Computed values

Q: What does PBEsol give for Br2 Pb3 S2 (C2/m, #12)?
A: The ΔHf is -0.74 eV per atom.

Task: estimate the PBEsol result for Cu7Ru (Fm-3m).
Answer: ΔHf 0.15 eV per atom

Q: What does r²SCAN give for Al5 Cu1 Pt4 (P4/mmm, #123)?
A: The volumetric mass density is 11.48 g/cm^3, the mean distance to the closest neighbouring atom is 2.640 Å, the lattice parameter along the a axis is 3.152 Å, the unit-cell parameter c is 14.25 Å and the mean distance between the platinum site and the 8 closest atoms is 2.652 Å.

Task: estimate the PBEsol result for corundum-type Mg4Ta2O9 (P-3c1 configuration, 67% heteroatomic pairs).
Answer: ΔHf -2.87 eV per atom

Task: estimate the r²SCAN result for ordered Hg0.2Zn0.8S (I-4, #82).
Answer: cell volume per atom 20.7 Å3/atom

Q: What does SevenNet-l3i5 (machine-learned potential) give for Ge1 Mn1 Sc1 (P4/nmm, #129)?
A: The lowest zone-center optical phonon frequency (negative if imaginary) is 86.44 cm⁻¹.

Task: estimate the r²SCAN result for Ca1 Ni1 Sn1 (P4/nmm, #129) ([001] axis strained uniaxially by +1%).
Answer: DOS within ~0.2 eV of EF 0.703 states/eV per atom, total energy per atom referenced to zero strain 0.443 meV atom⁻¹ and uniaxial stress (+ tensile, − compressive) 0.769 GPa

Q: What does r²SCAN+SOC give for Ge6 Mo1 Zr2 (C222, #21)?
A: The DOS within ~0.2 eV of EF is 0.264 states/eV per atom.

Q: What does PET-MAD-S 1.6 (machine-learned potential) give for Ni2 Pt1 Ti1 (P4/mmm, #123)?
A: The cell volume per atom is 12.7 Å3/atom.

Task: estimate the r²SCAN result for Al4 In1 N7 Sc2 (R3m, #160) (+1% (0001) biaxial strain).
Answer: lattice parameter along the a axis 3.275 Å, unit-cell parameter c 56.33 Å, volumetric mass density 3.910 g/cm^3, mean distance to the closest neighbouring atom 1.946 Å, min. Sc–1NN distance 2.053 Å and maximum distance from Sc to its first-shell neighbors 2.137 Å

Q: What does HSE06+BSE give for Ga2 Mg1 O6 Sn1 (R3, #146)?
A: The reflectance at 589 nm is 11.83 % and the n at 589 nm is 2.048.

Task: estimate the r²SCAN+D3(BJ) result for CF5NS2 (P-1) (at 1.5 GPa).
Answer: cell volume per atom 13.1 Å3/atom
Experimentally, CF5NS2 (P-1) at ambient pressure has a volume of 15.72 Å³/atom (diffraction).